DFT results

formula  symmetry  system  observed  theory  result
trigonal GdScWO6  P321  -  -  a learned potential, harmonic, on a structure that the potential relaxed and DFT didn't  lowest optical phonon at Γ (negative if imaginary) by a learned potential 56 cm⁻¹; highest phonon at Γ without the LO shift by a learned potential 831 cm⁻¹; lowest phonon among the waves that double the cell (negative if imaginary) by a learned potential 30 cm⁻¹; most imaginary phonon (negative, or 0 if there is none) by a learned potential 0 cm⁻¹; top of the phonon spectrum by a learned potential 841 cm⁻¹; mean phonon frequency by a learned potential 365 cm⁻¹
triclinic Au4P2S6  P-1  -  -  DFT-PBE  formation energy -0.1 eV per atom
monoclinic BiMnF8  C2/m  -  -  r2SCAN+U  net magnetic moment 0.0 μB per atom
Cs2BeMn2Te4  P42/nnm  -  -  r2SCAN+rVV10  density 4.87 g/cm³; energy above competing phases 34 meV/atom; cohesive energy 3.35 eV/atom
tetragonal LaOsGe3  I4mm  -  -  DFT-r2SCAN  density 9.00 g/cm³; energy above competing phases -68 meV/atom; cohesive energy 5.30 eV/atom; states at Fermi level 0.38 per eV per atom
monoclinic BaPb2O3  Cm  -  -  DFT-HSE06  computed band gap 2.1 eV
half-Heusler TiNiSi  -  no spin  TiNiSi (Pnma): volume = 13.19 Å³/atom (diffraction)  DFT-PBE  volume 14 Å³ per atom
tetragonal Li2MnAgP2  I-42d  -  -  DFT-r2SCAN  largest atomic moment 3.80 μB; magnetisation 0.47 T; size of the spin polarisation at Fermi level 100 %; lead of parallel spins over the best other order 83 meV per magnetic atom
Mg4Mn5(AsO4)6  P21/c  -  -  r2SCAN+U  volume 13 Å³ per atom
triclinic (S4Br2)(BBr3)2  P1  -  -  r2SCAN+D4  computed least direct gap 2.27 eV
tetragonal PdF2  -  bands: r2scan  -  DFT-r2SCAN  width W of the frontier d bands 3.33 eV; strongest hopping in the frontier d bands 0.321 eV; spread of the frontier d orbitals' levels 1.74 eV
hexagonal Eu(OH)Cl  P63mc  -  -  DFT-PBE  largest atomic moment 6.69 μB; magnetisation 1.10 T; lead of parallel spins over the best other order 2 meV per magnetic atom
monoclinic La2LuTiO6  P21/c  -  -  DFT-r2SCAN  formation energy -3.6 eV per atom
triclinic ordered AgTe0.5S1.5  P-1  -  -  DFT-HSE06  computed band gap 1.6 eV
B-Gd2O3  -  -  -  r2SCAN+rVV10  net magnetic moment 0.0 μB per atom
hexagonal Li3Al  P63/mmc  no spin  -  DFT-r2SCAN  formation energy 0.0 eV per atom